r2SCAN+rVV10 gives Li<sub>2</sub>MgBr<sub>4</sub> [Cmmm] a computed direct band gap of 5.38 eV.

r2SCAN predicts that a FePd<sub>3</sub>In(010) slab [Cmmm] has a WF of 4.43 eV.

r2SCAN gives Ni7Pd3 [C2/m] a highest magnetic moment on any atom of 0.93 Bohr magnetons, a magnetization of 0.65 T, a magnitude of the spin polarization at the Fermi level of 78 % and an energy change from FM to the most stable non-FM ordering of 44 meV per magnetic atom.

r2SCAN gives a HfV<sub>2</sub>N<sub>3</sub>(010) slab [Immm] a surface energy of 2.20 J/m2.

r2SCAN gives LiIrAl<sub>2</sub> [Fm-3m] a volume of 13.5 Å3/atom. Experimentally, it has a volume of 13.54 Å³/atom (diffraction).

the study of adsorption in HSE06+D4 (starting from r2SCAN's structures) predicts that an YHf<sub>2</sub>Au<sub>7</sub>(100) slab [Pmmn] has an adsorption energy of oxygen from HSE06 with the D4 dispersion correction of -0.66 eV.

r2SCAN predicts that Ti<sub>2</sub>AlO [P6<sub>3</sub>/mmc] (no spin) has an E<sub>form</sub> of -1.60 eV atom⁻¹.

r2SCANh predicts that IrTa<sub>7</sub>Nb<sub>7</sub>ReO<sub>40</sub> [P1] has an E<sub>form</sub> of -2.69 eV atom⁻¹.

r2SCAN predicts that Mn<sub>12</sub>Tl<sub>3</sub>Al<sub>14</sub> [P4/mmm] has a volume of 16.1 Å3/atom.

r2SCAN predicts that Ba<sub>2</sub>ZnS<sub>3</sub> [Pnma] has a donor level depth E<sub>C</sub> − E<sub>D</sub> (hydrogenic model) of 62.3 meV and an orbit radius of a donor electron in the hydrogenic model of 9.4 Å.

r2SCAN predicts that Co2AlB2 [Cmmm] has a total magnetic moment per atom of 0.00 μ_B/atom.

r2SCAN predicts that Ti<sub>4</sub>VN<sub>5</sub> [P6<sub>3</sub>/mmc] has a total magnetic moment per atom of 0.00 μ_B/atom.

r2SCAN predicts that a dilute Cu dopant in TiTaC [F-43m] has a Cu solution energy E<sub>sol</sub> of 2.00 eV, a Cu solution enthalpy at saturation of 2.18 eV, a misfit volume of Cu of -2.8 Å3 and an excess of the dissolution enthalpy at saturation over its element-referenced value of 0.18 eV.

r2SCAN predicts that BaGaThTiN<sub>3</sub> [Cmcm] has a volume of 18.1 Å3/atom.

the study of a defect (r2SCAN, against HSE06's band edges) gives a substitutional Mg impurity at the In site in ZnIn<sub>2</sub>TiN<sub>4</sub> [Pmn2<sub>1</sub>] a mid-gap defect formation energy in the most favourable chemical-potential limit of 1.24 eV.

r2SCAN predicts that Tl<sub>2</sub>NbV<sub>5</sub>O<sub>16</sub> [P2<sub>1</sub>/m] has an average surface energy γ<sub>avg</sub> of the Wulff particle of 0.20 J/m2, a proportion of the equilibrium particle surface occupied by the dominant facet type of 61 % and a 5 nm particle formation energy of -2.345 eV atom⁻¹.